DFT results

At the HSE06+D3(BJ) level, trigonal VSSe in P3m1 (using the HfSSe cell parameters) shows a net magnetization of 0.37 μB/atom.
At the DFT-HSE06 level, orthorhombic Ca2Rh3 in Immm shows a net magnetization of 0.29 μB/atom.
At the optB88-vdW level, tetragonal Co2RuSi2 in I4/mmm ((001) plane strained biaxially by +2%) shows a net magnetization of 0.13 μB/atom.
At the DFT-r2SCAN level, triclinic CoAgGaSe2S in P1 (remark: not the ground state) shows a net magnetization of 0.50 μB/atom.
In the lab, unstrained Co2B (I4/mcm) shows a saturation moment per atom of 0.5222 μB (single crystal, easy-axis spontaneous magnetization from Arrott-Belov plots). At the DFT-PBEsol level, tetragonal dicobalt boride in I4/mcm ((001) plane strained biaxially by +1.6%) shows a net magnetization of 0.60 μB/atom.
According to HISS, monoclinic molybdenum(V) fluoride in C2/c has a net magnetization of 0.17 μB/atom.
At the DFT-HSE06 level, monoclinic Fe2GaB2 in P2/m shows a net magnetization of 0.69 μB/atom.
At the PBEsol+SOC level, tetragonal Sr2CrO2Cl2 in I4/mmm (remark: not the ground state) shows a net magnetization of 0.57 μB/atom.
Experimentally, VFe (Pm-3m) has a net moment of 0.41 μB/atom (roughly). According to DFT-r2SCAN, monoclinic VFe in P21/m (remark: not the ground state; doubtful) has a net magnetization of 0.62 μB/atom.
At the DFT (LDA) level, orthorhombic RuNO2F6 in Cmmm (6 GPa) shows a net magnetization of 0.30 μB/atom.
According to DFT-HSE06, ZrFe3Co2 in Imm2 has a net magnetization of 1.97 μB/atom.
Experimentally, Fe3Se4 (ordered NiAs type, C2/m) has a saturation moment per atom of 0.0986 μB. According to HSE12, cubic triiron tetraselenide in Fd-3m (remark: not the ground state) has a net magnetization of 1.14 μB/atom.
According to DFT-r2SCAN, tetragonal Co3Zn in P4/mmm has a net magnetization of 1.30 μB/atom.
At the DFT-r2SCAN level, La2Cr4SiGe3C2 in I4mm shows a net magnetization of 0.60 μB/atom.
According to LDA+U, tetragonal SrMo2O4 in I41/amd has a net magnetization of 0.00 μB/atom.
At the r2SCAN+rVV10 level, tetragonal NiAu in P4/nmm (8 GPa) shows a net magnetization of 0.30 μB/atom.